Computed values

## FeCo9 in P-6m2
DFT (PBEsol) results
net spin moment: 1.67 μB per atom

## HfVO4 in I-4m2, started as I-4m2
DFT (PBE) results
net spin moment: 0.17 μB per atom

## KNaNiF4 in I4mm
DFT (PBEsol) results
net spin moment: 0.00 μB per atom

## Mn2Fe3Pt3 in Pmm2
DFT (PBEsol) results
remark: doubtful
net spin moment: 0.74 μB per atom

## FeO in P42/mmc, on the lattice of CuO
optB88-vdW results
net spin moment: 1.33 μB per atom

## RuCo5 in Amm2
WC results
net spin moment: 1.11 μB per atom

## Fe3Co2Cu7 in P-4m2, at 16 GPa
DFT (PBEsol) results
net spin moment: 0.92 μB per atom

## ordered Sr0.5Ca0.5RuO3 in Imm2, +2% uniaxial strain along [100], other dimensions held
WC results
net spin moment: 0.37 μB per atom

## orthorhombic perovskite LaVO3
DFT (PBEsol) results
net spin moment: 0.40 μB per atom

## L12 Ni3Fe in Pm-3m, -4.5% biaxial strain in the (001) plane, other dimensions held
r2SCAN meta-GGA results
net spin moment: 1.28 μB per atom
lab value: unstrained Ni3Fe (Pm-3m): saturation moment per atom 1.183 μB (magnetic induction)

## CrMnSeTe in P3m1, on the lattice of CrFeSeTe
DFT-LDA results
net spin moment: 1.52 μB per atom

## Na2MnRhF7 in Imma
r2SCAN meta-GGA results
net spin moment: 0.00 μB per atom

## Fe2Pt3Pd3 in P-4m2
DFT (PBE) results
net spin moment: 1.08 μB per atom

## MnTe in Fm-3m, +1% biaxial strain in the (111) plane
RPBE results
remark: not the ground state
net spin moment: 2.40 μB per atom

## GdYN2 in P-6m2, at 15 GPa
DFT (PBE) results
net spin moment: 1.75 μB per atom

## Ca2CuFe2O5 in Cmmm
PBE+U results
net spin moment: 0.00 μB per atom